Calculated properties

| Compound | Symmetry | System | Functional | Remark | Magnetic moment per atom [Bohr magnetons per atom] | experimental value |
|---|---|---|---|---|---|---|
| orthorhombic B2Co2MnNi | Fmm2 | sheared by +2.25% between the [001] and [100] axes | r2SCAN+rVV10 | - | 1.08 | - |
| tetragonal MnPd2Pt | P4/mmm | - | GGA-PBEsol | - | 1.05 | - |
| MoVSe4 | P-6m2 | - | HISS | - | 0.17 | - |
| rhombohedral F6FeMg | R-3 | +1.6% equibiaxial strain in (0001) | OFR2 | - | 0.50 | - |
| rhombohedral CrNY2 | R-3m | under biaxial strain of +3% in the (0001) plane, other dimensions fixed | MS-B86bl | - | 0.82 | - |
| hexagonal C2Cr | P6/mmm | - | LDA | not the ground state | 0.00 | - |
| RhPtNi2Cu4 | Fmm2 | - | LDA | - | 0.14 | - |
| tetragonal Al2CuMn | P4/mmm | - | HISS | - | 0.86 | - |
| CoNi3Cu2 | P3m1 | - | r²SCAN | - | 0.62 | - |
| rhombohedral CrInO2 | R-3m | - | PBEsol+SOC | - | 0.74 | - |
| trigonal I6VZr | P-31m | at 4 GPa | mBEEF | not the ground state | 0.38 | - |
| Cu3Au-type GeMn3 | - | +1% equibiaxial strain in (001) | LAK | - | 2.94 | unstrained GeMn3 (D0_22, I4/mmm): saturation moment per atom = 0.23 μB (298 K, composition Mn3.4Ge) |
| cubic tetracobalt nitride (Co4N) | Pm-3m | - | LAK | - | 1.41 | - |
| tetragonal titanium ditelluride (TiTe2) | I4/mmm | - | rVV10 | - | 0.45 | - |
| YVOSe2 | C2/m | at 5 GPa | r²SCAN | - | 0.40 | - |
| inverse Heusler Co2GaNi | - | - | GGA-PBEsol | - | 0.74 | - |
| Fe4AsP | Imma | - | PBEsol+SOC | not the ground state | 0.94 | - |
| trigonal Au2CoInPd | P3m1 | - | GGA-PBEsol | not the ground state | 0.39 | - |
| tetragonal Co5NiTi | P4/mmm | using the TiNiPt5 cell parameters | WC | doubtful | 1.15 | - |
| orthorhombic AlCo3Mn2 | Cmmm | - | HSE06 | - | 2.08 | - |
| tetragonal MnPPd5 | P4/mmm | - | HSE12 | - | 0.68 | saturation moment per atom = 0.5714 μB (anti-CeCoIn5-type tetragonal, powder, 2 K, isothermal magnetization) |
| tetragonal Ba2RuSe6Sr | I4/m | - | r²SCAN | - | 0.13 | - |
| monoclinic HfS2Se2V | C2/m | - | r²SCAN | - | 0.17 | - |
| tetragonal BaNi2O7Ti2 | I4/mmm | - | GGA-PBEsol | not the ground state | 0.30 | - |
| FeRuPt4 | Cmmm | - | HSE06 | - | 0.87 | - |
| tetragonal Co3V2 | I4/mmm | at 8 GPa | r2SCAN+rVV10 | - | 0.43 | - |
| cubic GeNiPt | F-43m | using the PdPtGe cell parameters | vdW-DF-cx | - | 0.00 | - |
| Heusler AlCo2Ti | Fm-3m | +1.2% equibiaxial strain in (001) | BLYP | - | 0.25 | unstrained AlCo2Ti (Fm-3m): saturation moment per atom = 0.185 μB |
| tetragonal Fe2RhTa | I4/mmm | - | LDA | - | 0.94 | - |
| trigonal MoNbSeTe3 | P3m1 | -3% equibiaxial strain in (0001) | HSE06 | - | 0.14 | - |
| tetragonal FeGe3Mn4 | P4/mmm | - | r²SCAN | - | 2.00 | Mn0.8Fe0.2Ge0.6 (alloy, P63/mcm): saturation moment per atom = 1.312 μB (Sucksmith balance) |
| hexagonal gadolinia | P-3m1 | -3.6% equibiaxial strain in (10-10) | optB88-vdW+U | - | 2.80 | - |